Simulation summary

When In4Bi [P-3m1] (+0.8% uniaxial strain along [1-100]) is calculated with r2SCAN, the atomic volume is 27.9 Å3/atom. We ran PBEsol on hexagonal AsAu₂PSr₂ [#187] and found that its Hill shear modulus is 38.09 GPa, its VRH-averaged elastic modulus E is 96.25 GPa, its elastic tensor component C11 is 155.7 GPa, its elastic tensor component C12 is 65.02 GPa, its elastic tensor component C13 is 33.26 GPa and its elastic tensor component C33 is 81.17 GPa. In the lab, MoN (P-6m2) shows a = 2.87, c = 2.81 Å (Bh). In the lab, MoN (hexagonal) shows a density of 9.18 g/cm³ (theoretical density). When WC-type molybdenum mononitride is calculated with r2SCAN, the cell parameter a is 2.862 Å, the unit cell dimension c is 2.841 Å, the density is 9.063 g/cm^3, the average nearest-neighbor distance is 2.179 Å, the shortest N–neighbor distance in the first coordination shell is 2.179 Å and the longest N bond length in the first coordination shell is 2.179 Å. We ran PBEsol on tetragonal HfO₉Pb₃Ti₂ [#99] and found that its θD from the mean sound velocity is 278.4 K. We ran MACE-MPA-0 (machine-learned potential) on LaAgAu3In [R3m] and found that its B0 is 77 GPa. When cubic BiRh₄Sb₃Zr₄ [#215] is calculated with r2SCAN, the Δn (ne − no) is 0.000. When hexagonal Co₃Ir [#187] is calculated with MACE-MPA-0 (machine-learned potential), the atomic volume is 12.1 Å3/atom. When monoclinic S₃Te₂Zn₅ [#5] is calculated with r2SCAN, the density is 4.934 g/cm^3, the average nearest-neighbor distance is 2.403 Å, the cell parameter a is 12.68 Å, the cell length b is 5.674 Å, the unit cell dimension c is 8.970 Å and the lattice angle β of the conventional cell is 134.9 °. We ran HSE06 on triclinic AlGa₃Se₆ [#1] and found that its E_form is -0.77 eV per atom. Experiment gives CsF6Rh (R-3) a = 7.81 Å (powder XRD). We ran r2SCAN on rhombohedral CsF₆Rh [#148] and found that its density is 4.170 g/cm^3, its average nearest-neighbor distance is 2.023 Å, its cell parameter a is 7.812 Å, its unit cell dimension c is 7.907 Å and its mean bond length between the Cs site and its 12 nearest neighbours is 3.182 Å. When monoclinic Br₂Cl₄Cs₂Ti [#12] is calculated with DD-RSH-CAM+SOC, the calculated smallest direct gap is 4.853 eV. We ran LDA on YNiRh [P-6m2] (on the lattice of YNiCu) and found that its total magnetic moment per atom is 0.00 μ_B/atom. We ran B3LYP+SOC on tetragonal Cu₂HgO₄ [#141] and found that its calculated energy band gap is 2.36 eV. We ran r2SCAN+rVV10 on orthorhombic NS₃Sc₄ [#65] and found that its calculated energy band gap is 0.00 eV. When HfMoSi [Ima2] is calculated with HSE06, the calculated energy band gap is 0.00 eV. We ran vdW-DF3-opt2 on orthorhombic S₂SeZn₃ [#71] and found that its electronic density of states near the Fermi level (within about 0.2 eV) is 0.231 states/eV per atom. We ran DD-RSH-CAM on orthorhombic indium tantalate (InTaO₄) [#65] (+4.5% biaxial strain in the (001) plane) and found that its calculated energy band gap is 4.68 eV. We ran MACE-MPA-0 (machine-learned potential) on Fe3Zn [Pm-3m] and found that its lowest zone-centre optic mode frequency (negative when imaginary) is 161.1 cm^-1. We ran r2SCAN on monoclinic AlIn₅NP₅ [#8] and found that its cell parameter a is 20.91 Å, its cell length b is 4.011 Å, its unit cell dimension c is 6.961 Å, its density is 4.644 g/cm^3, its average nearest-neighbor distance is 2.362 Å and its lattice angle β of the conventional cell is 109.4 °. When CaC2-type yttrium dicarbide (+2% biaxial strain in the (001) plane, other dimensions held) is calculated with r2SCAN, the lowest zone-centre optic mode frequency (negative when imaginary) is 295.2 cm^-1. We ran r2SCAN on tetragonal AsBBaPt₂ [#107] and found that its atomic volume is 20.2 Å3/atom. When stannite CuInS₄Zn₂ (+2.4% uniaxial strain along [110]) is calculated with PET-MAD-S 1.6 (machine-learned potential), the lowest zone-centre optic mode frequency (negative when imaginary) is 78.92 cm^-1. When trigonal sodium indium tungstate (NaInW₂O₈) [#164] is calculated with r2SCAN (remark: without LO-TO splitting), the top zone-centre optical mode is 1014 cm^-1. When orthorhombic LaN₄Zr₃ [#65] is calculated with rMS-RPBEl, the electronic density of states near the Fermi level (within about 0.2 eV) is 0.288 states/eV per atom.